Mo₅N₄ (P3̄1m, No. 162) by r2SCAN => formation energy per atom -0.44 eV atom⁻¹
Li₂RhGeO₆ (Pnn2, No. 34) by r2SCAN => modulus of rigidity (G) 69 GPa, Young's modulus of elasticity 174 GPa
MoMn3As3 (C2/m) by r2SCAN+rVV10 => largest atomic magnetic moment 3.96 μ_B, saturation magnetisation μ_0M_s 0.00 T, magnitude of the spin polarization at the Fermi level 0.00 %, energy gain of the FM state over the most stable alternative spin configuration -145 meV per magnetic atom
Ti3Mo (Fm-3m), u: 4.5, double counting: fixed, bands: r2scan, kelvin: 600 by r2SCAN+DMFT at 600 K with U = 4.5 eV and a fixed double counting, paramagnetic => DMFT bandgap Eg in the PM phase 0.0 eV, DMFT mass enhancement 1.26, maximum persistent local moment μ_loc (one Cartesian component, paramagnetic DMFT) 0.36 μ_B, largest unscreened (instantaneous) local moment along one axis within DMFT 1.77 μ_B
Ta₂MoFe₆ (P6₃/mmc, No. 194), double counting: fixed, bands: pbesol, kelvin: 600 by PBEsol+DMFT at 600 K with a fixed double counting => magnetic-ion character at the poorer band edge in DMFT, set to 0 if gapless or if a wide band determines the gap 0.00 %
CaPm₂TlN (P4/mmm, No. 123) by r2SCAN+rVV10 => bulk modulus B 78 GPa
Ag₄CdFe₂SnO₈ (C2/m, No. 12) by r2SCAN => stabilisation energy of spiral magnetic order with respect to the lowest-energy collinear order 0.0 meV per magnetic atom, share of the cost of twisting the spins removed by exchange frustration 40 %, canting angle from collinear alignment of the spin spiral's closest spins that rotate relative to each other 0.00 deg, magnitude of the spin-spiral wave vector q 0 ° per nm
Cu2TiO3(SeO3) (P-1) by r2SCAN+rVV10 (remark: the magnetic order is undecided) => magnetic moment per atom 0.20 Bohr magnetons per atom
Mn₃Be (I4/mmm, No. 139) by r2SCAN => modulus of rigidity (G) 64 GPa, Young's modulus of elasticity 150 GPa
AgBi₃ (P3̄m1, No. 164) by r2SCAN+rVV10 => magnetic moment per atom 0.00 Bohr magnetons per atom
HfNb₂S (P4/nmm, No. 129) by r2SCAN => mass density 8.96 g cm⁻³, cohesive energy of the solid 6.32 eV atom⁻¹, Fermi-level density of states 0.72 per eV per atom
HgGaTeSeI (Cm, No. 8) by r2SCAN+rVV10 => calculated minimum vertical gap between the valence and conduction bands 1.06 eV
Sc(H₂PO₄)₃ (R3c, No. 161) by r2SCAN+rVV10 => magnetic moment per atom 0.00 Bohr magnetons per atom
YAl(BO₃)₂ (R3̄, No. 148) by r2SCAN => mass density 3.98 g cm⁻³, energy above the convex hull of competing phases 17 meV atom⁻¹, cohesive energy of the solid 6.88 eV atom⁻¹
CuAl₃O₆ (R3, No. 146) by r2SCAN => mass density 4.57 g cm⁻³, energy above the convex hull of competing phases 41 meV atom⁻¹, cohesive energy of the solid 5.77 eV atom⁻¹
TeO₂ (Fm3̄m, No. 225) by r2SCAN+D4 => volume per atom 12.6 Å³ per atom [expt.: TeO2 (P41212): volume 14.66 Å³/atom (diffraction)]
Al₄As₂Se₃ (Pnma, No. 62) by r2SCAN+rVV10 => mass density 3.94 g cm⁻³, energy above the convex hull of competing phases 35 meV atom⁻¹, cohesive energy of the solid 4.03 eV atom⁻¹
ScTiOsAu (P4/nmm, No. 129) by PBEsol => volume per atom 16.5 Å³ per atom
YThAu2AlSn (P-4m2) by r2SCAN => modulus of rigidity (G) 35 GPa, Young's modulus of elasticity 93 GPa
Mn₃WO₆ (Ia3̄, No. 206) by r2SCAN+U => bulk modulus B 144 GPa
Ba₈CuAuO₈ (Cm, No. 8), no spin by r2SCAN => formation energy per atom -2.34 eV atom⁻¹
SrCaAu₂As₂ (P3̄m1, No. 164) by r2SCAN with spin-orbit coupling => r2SCAN+SOC band gap 0.00 eV
Sr₂Sc₂Te₅ (Immm, No. 71) by r2SCAN => mass density 5.26 g cm⁻³, cohesive energy of the solid 4.21 eV atom⁻¹
ScNbN₂ (R3m, No. 160) by r2SCAN => magnetic moment per atom 0.00 Bohr magnetons per atom